* rhombohedral intermetallic Sr8Ir4CoPd3 (R3m, #160): DFT (LDA) net magnetic moment 0.11 μB per atom
* CrAs2 (Pnn2), at 10 GPa: DFT (r2SCAN) net magnetic moment 0.00 μB per atom
* rhombohedral barium osmium fluoride (BaOsF6) (R-3, #148): DFT (r2SCAN) net magnetic moment 0.25 μB per atom
* tetragonal intermetallic IrMn (P4/mmm, #123): hybrid DFT (HSE06) net magnetic moment 0.00 μB per atom
* orthorhombic intermetallic Co2Pt (Cmcm, #63), parallel spins: WC net magnetic moment 1.28 μB per atom
* NpSi3 (P4/mmm), +1.6% biaxial strain in the (001) plane: DFT-PBEsol net magnetic moment 0.00 μB per atom
* Mn5Fe4Rh (P4/mmm): DFT-PBEsol net magnetic moment 1.60 μB per atom
* FePd7 (Fm-3m), +1.5% biaxial strain in the (110) plane: hybrid DFT (HSE06) net magnetic moment 0.74 μB per atom
* rhombohedral calcium scandium iron oxide (CaSc2FeO6) (R-3, #148): AM05+U+SOC net magnetic moment 0.40 μB per atom
* orthorhombic iron cobalt nickel germanide (Fe2CoNiGe8) (Immm, #71), +1.6% (010) biaxial strain, out-of-plane dimension fixed: AM05 net magnetic moment 0.10 μB per atom
* CuZnP2O7 (C2): DFT (r2SCAN) net magnetic moment 0.09 μB per atom
* Ir3Co (Imm2), spins parallel: DFT-PBEsol net magnetic moment 0.60 μB per atom
* monoclinic intermetallic MnRu2Co3 (C2/m, #12), using the MnFe2Co3 cell parameters: HISS net magnetic moment 2.02 μB per atom
* IrCo3Ni (Imm2): rVV10 net magnetic moment 0.00 μB per atom
* cubic intermetallic TaFe (Pm-3m, #221), noncollinear tetrahedral spin configuration: hybrid DFT (HSE06) net magnetic moment 0.00 μB per atom
* orthorhombic intermetallic TaRhCoPt (Pmmm, #47), +1% uniaxial deformation along [001]: r2SCAN-L net magnetic moment 0.21 μB per atom
* Hf4Fe4Cu2Rh2AlIn3 (Fmm2), -1% biaxial strain in the (001) plane: DFT (r2SCAN) net magnetic moment 0.19 μB per atom
* LaPdMnGe2 (I-4m2), spins parallel: MS-PBEl net magnetic moment 0.79 μB per atom
* Au2CoSn (F-43m): HSEsol net magnetic moment 0.46 μB per atom
* tetragonal intermetallic UFe4Al8 (I4/mmm, #139): DFT-PBEsol net magnetic moment 0.47 μB per atom
* L12 VPd3, parallel spins: WC net magnetic moment 0.30 μB per atom
* hexagonal cesium europium telluride (CsEuTe2) (P6_3/mmc, #194): PBEsol+SOC net magnetic moment 1.55 μB per atom
* SrLaFe2O5 (P4/mmm): DFT (r2SCAN) net magnetic moment 0.97 μB per atom
* tetrataenite (NiFe): DFT (r2SCAN) net magnetic moment 1.76 μB per atom [expt.: Fe0.5Ni0.5 (alloy, Fm-3m): saturation moment per atom = 1.65 μB (magnetisation)]